compound; space group; case; theory; remark; calculated minimum vertical gap between the valence and conduction bands [eV]; expt.
KCN; Pmmn; -; RPBE; -; 5.66; -
antimonselite (Sb2Se3); -; structure from r2SCAN with the rVV10 vdW correction; HSE06 with spin-orbit coupling; -; 1.33; smallest direct gap = 1.17 eV (orthorhombic, 298 K)
LiYF4; I41/a; on the r2SCAN structure; GLLB-SC; -; 13.86; band gap = 10.3 eV (scheelite, single crystal)
spinel MnFe2O4; -; -; HSE06 hybrid DFT; -; 1.64; -
CsNO3; P3_1; -; HSEsol; -; 5.59; -
Sn2P2S6; Pc; geometry optimized with r2SCAN; an optimally tuned hybrid with spin-orbit coupling; -; 3.18; -
Cs2Sb; Pnma; on the r2SCAN+rVV10 structure; mTASK; -; 2.06; -
Pb2V2O5(SeO3)2; P-1; -; revPBE+D3; D3 may have made this false; 2.50; -
calcite-type FeBO3; R-3c; -; rVV10; -; 0.70; -
macedonite (PbTiO3); -; -; r2SCAN meta-GGA; -; 3.15; -
ZnB12O14(OH)10; P2_1/c; -; HSE06 hybrid DFT; -; 7.88; -
Ba(N3)2; P21/m; -; r²SCAN0; -; 6.14; -
SrB4O7; Pmn2_1; -; rVV10; -; 7.43; -
Pb2MnO4; P-42_1c; -; DFT-LDA; -; 1.27; -
cubic vacancy-ordered double perovskite Rb2TeI6; -; -; B3LYP; -; 2.66; -
Sr3Ga3TaSi2O14; P321; -; B3LYP; -; 6.04; -
orthorhombic SiP; Cmc2_1; structure from r2SCAN with the rVV10 vdW correction; HSE06 with spin-orbit coupling; -; 1.99; band gap = 1.71 eV
K3B6O10Br; R3m; geometry optimized with r2SCAN; an optimally tuned hybrid with spin-orbit coupling; -; 8.95; -
alpha-BiB3O6; C2; -; HSE06+D3; -; 5.94; -
B1 BaO; -; geometry optimized with r2SCAN; r²SCANh; -; 3.12; smallest direct gap = 3.98 eV (NaCl type, single crystal, 2 K, direct gap at X point)
La4InSbS9; P41212; -; HSEsol; -; 3.09; optical gap = 2.07 eV
LiFePO4; Pnma; on the r2SCAN+U structure; B3LYP; -; 4.10; -
YCd4O(BO3)3; Cm; -; B3LYP; -; 4.07; -
dolomite CaMg(CO3)2; R-3; -; B3LYP; -; 7.91; -
hexagonal CdSe; -; structure from r2SCAN with the rVV10 vdW correction; G₀W₀@r²SCAN, plus r²SCAN's shift by spin-orbit coupling; -; 1.70; band gap = 1.74 eV (300 K)
TlAsS2; P21/c; -; r²SCAN+rVV10; -; 1.91; band gap = 1.8 eV (lorandite)
NbBr5; P-1; structure from r2SCAN with the rVV10 vdW correction; evGW0; -; 3.37; -
Cu2ZnSnSe4; I-42m; -; r²SCAN0; -; 1.60; Cu2ZnSnSe4 (tetragonal, I-4): band gap = 1.0 eV
alpha-CoI2; -; using the Hubbard-U-corrected r2SCAN-rVV10 structure; B3LYP; it relaxed far from the starting structure; 2.67; -
CaC2-type BaO2; -; -; r²SCAN0; -; 4.74; -
cubic Ag2MoO4; -; geometry optimized with r2SCAN; mTASK; -; 3.43; optical gap = 3.38 eV (the highest of five samples, the lowest being 3.30 eV, at an unstated temperature, by diffuse reflectance, on a powder)
CsVO3; Pbcm; -; MS2; -; 3.43; -